Calculated properties

Compound  Symmetry  Functional  Average volume per atom [A^3/atom]  measured
triclinic Sr3Ru8O16  #2  r2SCAN  13.5  -
monoclinic La6Ac2O10NF  #6  r2SCAN  17.1  -
orthorhombic LiCu2PS4  #31  HSE06  18.3  -
monoclinic Hg3Ti5Br4Cl6  #8  rev-vdW-DF2  25.6  -
cubic Ti6PdZn  #200  optB88-vdW  16.0  -
orthorhombic YCdScTe4  #74  r2SCAN+rVV10  33.4  -
rhombohedral Y3BiO6  #148  r2SCAN  15.6  -
monoclinic Cr3Si5B  #5  r2SCAN  11.0  -
rhombohedral BaZn7Pd8F48  #148  r2SCAN0  12.5  -
monoclinic MoRe16OsAs42  #8  rev-vdW-DF2  17.2  -
orthorhombic Fe3Al4N5  #21  r2SCAN  10.8  -
Sc4Zr2Cu8Be12Zn3  C2/m  r2SCAN  12.4  -
triclinic GaAl4Cr2V5O18  #2  r2SCANh  9.4  -
tetragonal NaCrF6  #132  r2SCAN+U+rVV10  12.0  -
CaGaAlO4  Imma  r2SCAN  11.2  -
rhombohedral lead hafnate (PbHfO3)  #161  r2SCAN+rVV10  14.0  PbHfO3 (Pbam): volume = 14.12 Å³/atom (diffraction)
monoclinic Sc7VO12  #15  HSE06  11.7  -
orthorhombic KScGeO4  #62  r2SCAN+rVV10  15.4  -
monoclinic Ni3MnO5  #12  r2SCAN+U  9.8  -
cubic ordered Mg0.75Zn0.25Se  #215  HSEsol  25.0  -
orthorhombic La2Ni3  #64  r2SCAN  18.9  volume = 19.68 Å³/atom (diffraction)
Ba2SeF2  I4/mmm  r2SCAN+rVV10  24.0  -
GaV3O8  Cm  r2SCAN+U+rVV10  11.3  -
monoclinic Tl6Cd2Br3Cl7  #6  r2SCAN+rVV10  28.5  -
triclinic Cu2V6O15  #2  r2SCAN  11.6  -
monoclinic boron monoselenide (BSe)  #12  HSE06  19.4  -
tetragonal Th3Ni4Sb4  #121  r2SCAN  24.5  -
rhombohedral K4Sn3GeO6  #146  r2SCAN+rVV10  19.7  -
hexagonal Hf2Ta2C3As  #194  PBEsol  13.0  -
Cu4Te2BrCl  I-42m  r2SCAN  23.1  -
orthorhombic NaPdIn2Pb2  #63  r2SCAN  25.6  -
orthorhombic sodium superoxide (NaO2)  #62  r2SCAN  13.3  NaO2 (Pnnm): volume = 13.53 Å³/atom (diffraction)